crystal	symmetry	case	functional	result	experimental value
CaCr3O4	Pm-3n	-	DFT (PBE)	enthalpy of formation -1.88 eV atom⁻¹	-
FeHNiO<sub>3</sub>	R3m, #160	-	r²SCAN+U+rVV10	total magnetic moment per atom 0.00 μ_B/atom	-
CrLiN<sub>3</sub>Sr	P2<sub>1</sub>, #4	-	DFT (r2SCAN)	atomic volume 13.2 Å³/atom	-
Ag<sub>2</sub>CrFeO<sub>4</sub>	P2/m, #10	-	DFT (r2SCAN)	theoretical density 6.63 g cm⁻³; E<sub>compound</sub> − E<sub>competing</sub> phases 18 meV/atom; atomization energy per atom 4.55 eV atom⁻¹	-
O<sub>6</sub>Pb<sub>2</sub>TeZn	R3, #146	-	hybrid DFT (HSE06)	enthalpy of formation -1.12 eV atom⁻¹	-
CaFe2SiN4	Pmn21	-	DFT (r2SCAN)	atomic volume 11.8 Å³/atom	-
Fe<sub>2</sub>Li<sub>7</sub>O<sub>9</sub>	P1, #1	-	r²SCAN+U	computed electronic band gap 0.42 eV	-
KMgSb	P4/nmm, #129	-	hybrid DFT (HSE06)	computed smallest valence-to-conduction band separation at the same k-point 1.90 eV	-
nickel indium sulfide (NiIn<sub>2</sub>S<sub>4</sub>)	P-3m1, #164	-	r²SCAN+rVV10	total magnetic moment per atom 0.00 μ_B/atom	-
Al<sub>3</sub>Mn<sub>2</sub>Sc	Pmmm, #47	-	DFT (r2SCAN)	elastic shear modulus 59 GPa; modulus of elasticity in tension 144 GPa	-
h-AsRuZr	-	-	r²SCAN+rVV10	atomic volume 16.3 Å³/atom	-
Cl<sub>2</sub>FGeH	P2<sub>1</sub>/c, #14	-	r²SCAN+D4	computed electronic band gap 5.42 eV	-
cobalt(III) chloride (CoCl<sub>3</sub>)	C2/m, #12	spin polarisation off	r²SCAN+rVV10	computed electronic band gap 1.59 eV	-
tetragonal thallium monosulfide	I4/mcm, #140	-	G0W0 with spin-orbit coupling	computed electronic band gap 1.32 eV	band gap 0.96 eV (single crystal, thermal gap from intrinsic conductivity normal to the cleavage plane)
CoKO<sub>2</sub>	I-42d, #122	-	DFT (PBEsol)	total magnetic moment per atom 0.00 μ_B/atom	-
scandium oxychloride (ScOCl)	Pmmn, #59	-	HSE06+D3	enthalpy of formation -3.22 eV atom⁻¹	formation enthalpy -957.3 kJ/mol (298 K)
GaInS<sub>4</sub>Zn	R3m, #160	-	r²SCAN+rVV10	computed electronic band gap 0.20 eV	-
chalcopyrite zinc tin antimonide	-	-	DFT (PBE)	theoretical density 5.43 g cm⁻³; E<sub>compound</sub> − E<sub>competing</sub> phases -30 meV/atom; atomization energy per atom 2.48 eV atom⁻¹; density of states at the Fermi energy 0.008 per eV per atom	density 5.752 g/cm³ (chalcopyrite, X-ray)
BaSrMo2O6	P4/mmm	-	DFT (r2SCAN)	max. atomic moment 0.78 Bohr magnetons; saturation magnetisation μ_0M_s 0.00 T; magnitude of the spin polarization at the Fermi level 0.0 %; energy gain of the FM state over the most stable alternative spin configuration -110 meV per magnetic atom	-
potassium lutetium double molybdate (KLuMo<sub>2</sub>O<sub>8</sub>)	P-3m1, #164	-	hybrid DFT (HSE06)	computed smallest valence-to-conduction band separation at the same k-point 5.56 eV	-
Cl<sub>6</sub>SiTl<sub>2</sub>	P6<sub>3</sub>mc, #186	-	r²SCAN+rVV10	atomic volume 24.5 Å³/atom	-
lithium metaborate (LiBO<sub>2</sub>)	P2<sub>1</sub>, #4	-	hybrid DFT (HSE06)	bulk modulus K at the HSE06 level 68 GPa; HSE06 shear modulus G 29 GPa; HSE06 Young's modulus 77 GPa	-
Te<sub>2</sub>TlY	R-3m, #166	temperature: 300	Boltzmann equation in PET-MAD, on a structure that the potential relaxed and DFT didn't	relative coherence contribution to the lattice thermal conductivity at 300 K (BTE, machine-learned potential) 6 %; Γ<sub>4ph</sub>/Γ<sub>total</sub> of heat-carrying modes (300 K, BTE, ML potential) 18 %; phonon mean free path at which the normalized cumulative κ<sub>L</sub> reaches 0.5 (BTE with an MLFF, T = 300 K) 10.7 nm	-
copper diphosphide (CuP<sub>2</sub>)	P2<sub>1</sub>/c, #14	-	DFT (r2SCAN)	theoretical density 4.35 g cm⁻³; E<sub>compound</sub> − E<sub>competing</sub> phases -23 meV/atom; atomization energy per atom 3.72 eV atom⁻¹	density 4.2 g/cm³ (CuP2 type, 298 K)
LaLiO<sub>4</sub>Ti	I-4, #82	-	DFT (r2SCAN)	total magnetic moment per atom 0.00 μ_B/atom	-
F<sub>6</sub>LiV<sub>2</sub>	P-31c, #163	-	DFT (r2SCAN)	total magnetic moment per atom 0.56 μ_B/atom	-
AlCuPd<sub>2</sub>	P4/mmm, #123	-	DFT (r2SCAN)	total magnetic moment per atom 0.00 μ_B/atom	-
AlBLi<sub>2</sub>O<sub>4</sub>	Pmn2<sub>1</sub>, #31	-	DFT (r2SCAN)	total magnetic moment per atom 0.00 μ_B/atom	-
Co<sub>3</sub>GaSn<sub>2</sub>	P6/mmm, #191	-	DFT (r2SCAN)	theoretical density 8.23 g cm⁻³; E<sub>compound</sub> − E<sub>competing</sub> phases 75 meV/atom; atomization energy per atom 3.91 eV atom⁻¹; density of states at the Fermi energy 0.39 per eV per atom	-
Sr2Ca5Ir3N10	P4mm	-	DFT (r2SCAN)	atomic volume 16.0 Å³/atom	-
gallium oxychloride (GaOCl)	Pca2<sub>1</sub>, #29	-	r²SCAN+D4	enthalpy of formation -1.79 eV atom⁻¹	-
FeSbSe3	R3m	-	r²SCAN+rVV10	max. atomic moment 3.42 Bohr magnetons; saturation magnetisation μ_0M_s 0.00 T	-